Simulation summary

Compound  Symmetry  System  experiment  Method  Mean atomic volume [Å³/atom]
L21 MnRu₂Sb  -  -  -  SevenNet-0 (machine-learned potential)  15.3
tetragonal BiOI  -  -  volume 24.16 Å³/atom (diffraction)  r2SCAN+D3(BJ)  24.6
MnSiO3  R-3  -0.8% biaxial strain in the (0001) plane  unstrained MnSiO3 (P-1): volume 11.50 Å³/atom (diffraction)  DFT-r2SCAN  9.3
In5GaAs2Sb4  C2  -  -  DFT-HSE06  31.7
CaAgO₂  P4/mmm, No. 123  -  -  OFR2  13.2
NaBaOH  P4/nmm, No. 129  -  -  SevenNet-l3i5 (machine-learned potential)  18.2
TiAsTe  C2/m, No. 12  -  TiAsTe (Immm): volume 20.00 Å³/atom (153 K, diffraction)  DFT-r2SCAN  20.3
MoPtO4  I41md  -  -  MACE-MPA-0 (machine-learned potential)  11.7
MnCoAs4  P2/m  -  -  MACE-MPA-0 (machine-learned potential)  15.8
Zr₃IrRh₂Zn₃  P6̄2m, No. 189  -  -  DFT-PBEsol  16.3
Al3AsSb2  I-4m2  -2.4% biaxial strain in the (001) plane  -  optB86b-vdW  26.8
Rb₂SnMg₂Te₄  C2/m, No. 12  -  -  PET-OMAD-S (machine-learned potential)  35.0
PtNi  R3̄m, No. 166  -  -  HISS  13.6
Co₄HfNbSi₄  Cmmm, No. 65  +0.8% uniaxial strain along [100]  -  HSE12s  12.6
ZnZrNi₂  P4/mmm, No. 123  -  -  SevenNet-l3i5 (machine-learned potential)  14.4
KAuC₂  P4₂/mmc, No. 131  -2.4% biaxial strain in the (001) plane  -  DFT-PBEsol  23.6
MgTiRuIr  F4̄3m, No. 216  -2% biaxial strain in the (111) plane  -  DFT-PBEsol  14.0
Sn₃PbSi₂  Imm2, No. 44  +2.4% biaxial strain in the (100) plane  -  DFT-PBEsol  31.2
LaAu₂ZnGa  I4̄m2, No. 119  -  -  TM  20.6
zinc-blende SnGe  -  -  -  DFT-HSE06  28.8
Pb₄SSe₂Te  P4/mmm, No. 123  -0.5% biaxial strain in the (001) plane  -  PET-MAD-S 1.6 (machine-learned potential)  30.1
SrCdAsI  R3̄m, No. 166  +2% biaxial strain in the (0001) plane  -  HSE06+D3(BJ)  31.5
Ba₂GeSe₄  Ama2, No. 40  -1.6% biaxial strain in the (001) plane  unstrained Ba2GeSe4 (P21/m): volume 30.72 Å³/atom (diffraction)  DFT-PBEsol  30.7
Zr₄AlSn  I422, No. 97  -  -  DFT-r2SCAN  22.0